First-principles data

DFT-HSE06 predicts that the point defect Pt<sub>Zn</sub> in monoclinic zinc tungsten oxide (1 in every 4 substituted) has a calculated widest gap near the Fermi level of 1.622 eV and a calculated gap between filled and empty levels of 0.383 eV. DFT-PBEsol gives the point defect Cl<sub>Se</sub> (site 2 of 5) in ZnCd<sub>7</sub>Se<sub>5</sub>Te<sub>3</sub> (space group Pm) (1 in every 10 substituted) a substitution energy of 0.45 eV. DFT-r2SCAN gives Ti3SiC (space group Cmcm) a density of states within about 0.4 eV of the Fermi level of 0.550 states/eV per atom. DFT-PBEsol predicts that a L12 Co<sub>3</sub>Ti(311) slab (slab thickness = 4.3 Å) (remark: doubtful) has a magnetic moment of 0.73 μB/atom. DFT (LDA) predicts that a (010)-oriented film of SnIn<sub>5</sub>Au<sub>3</sub> (~14 Å slab cut parallel to the {110} planes of the cubic parent structure) has a density of states within about 0.2 eV of the Fermi level of 0.388 states/eV per atom. DFT (LDA) predicts that a neutral N-on-C antisite in MnC₂N₂S₂ (space group No. 2) (28-atom cell) has a calculated widest gap near the Fermi level of 0.447 eV and a calculated gap between filled and empty levels of 0.447 eV. Experimentally, undoped MnC2N2S2 (C2/m) has a band gap of 4.2 eV (powder, diffuse reflectance). HISS+SOC predicts that the (001) surface of YAgS2 (space group C2/m) (12.2 Å film) has an ionization potential of 6.26 eV. DFT-PBEsol predicts that Sc<sub>6</sub>N<sub>5</sub> (space group C2/m) has an elastic Debye temperature of 811.5 K. DFT-PBEsol predicts that a neutral Co vacancy (11-fold site) in Ti3Co2Pd2As4 (space group Pm) (33-atom cell, from the pure elements) has a formation energy of 1.01 eV. DFT-HSE06 predicts that a NaKC<sub>2</sub>(010) slab (space group Pnma) (slab thickness = 8.2 Å) has a calculated smallest direct gap of 4.572 eV. DFT (LDA) predicts that an AuYMg<sub>2</sub>(010) slab (space group Cmcm) (slab thickness = 15.2 Å) has a density of states within about 0.2 eV of the Fermi level of 0.631 states/eV per atom. N12 predicts that a neutral O vacancy (4-fold site) in RbAmCO5 (space group P63/mmc) (48-atom cell) has a net spin moment of the cell of 26 μB and a largest spin moment on one atom of 5.767 μB. DFT-HSE06 predicts that the neutral point defect V<sub>Sr</sub> (4-fold site) in Bi<sub>2</sub>ZnSr<sub>6</sub> (space group P31m) (periodic cell with 27 atoms) (remark: doubtful: the average over energy may be far from the value at the Fermi level itself, and can even change the other way) has a density of states within about 0.4 eV of the Fermi level of 0.289 states/eV per atom. DFT (LDA) predicts that a Zn<sub>4</sub>Ir<sub>2</sub>Ca(101) slab (space group I4/mmm) (slab thickness = 8.2 Å) has a work function of 4.18 eV. PET-OMat-S (machine-learned potential) predicts that B4P2AsSb (space group R3m) has a formation energy of 0.00 eV/atom. DFT-PBEsol predicts that the point defect Pd<sub>Pt</sub> (site 1 of 2) in D022 Pt<sub>3</sub>V (space group I4/mmm) (1 in every 24 substituted) has a density of states within about 0.4 eV of the Fermi level of 0.929 states/eV per atom, a spin polarisation near the Fermi level of 16.88 %, a net spin moment of the cell of 3.512 μB and a largest spin moment on one atom of 0.570 μB. DFT-r2SCAN predicts that ZnCd<sub>3</sub>SSe<sub>3</sub> (space group P3m1) has a lattice constant a of 4.192 Å and a lattice constant c of 13.90 Å. r2SCAN+SOC predicts that InPdTi (space group P6<sub>3</sub>/mmc) has a density of states within about 0.4 eV of the Fermi level of 0.708 states/eV per atom. DFT-PBEsol predicts that the (100) surface of AgCd2AlSe4 (space group I-42m) (9.0 Å film) has an electron affinity of 4.73 eV. DFT-r2SCAN predicts that the point defect Pd<sub>Ge</sub> in magnesium orthogermanate (space group Fd-3m) (1 in every 8 substituted) has a net spin moment of the cell of 4 μB and a largest spin moment on one atom of 1.683 μB. DFT-r2SCAN gives As substituting for Sb (next to 2 Al and 2 Ga) in GaAl4P2Sb3 (space group Cm) (1 in 9) a lattice constant a of 7.158 Å, a lattice constant b of 20.71 Å, a lattice constant c of 4.134 Å, a mean distance from the doped site to its 4 nearest neighbours of 2.489 Å and a change in volume per atom of -1.591 %. HISS gives Sr4PtPd5P6 (space group Immm) a density of states within about 0.4 eV of the Fermi level of 0.218 states/eV per atom. DFT-r2SCAN gives a neutral Si-on-V antisite in V2MoSi (space group P42/mmc) (32-atom cell) a mean outward shift of the defect site's first shell of neighbours of 0.022 Å and a largest shift of a host atom of 0.073 Å. OFR2 predicts that the point defect Sb<sub>Ta</sub> in CoTa<sub>2</sub> (space group I4/mcm) (1 in every 16 substituted) (remark: doubtful: it includes the strain energy of another functional's geometry) has a substitution energy of 0.63 eV.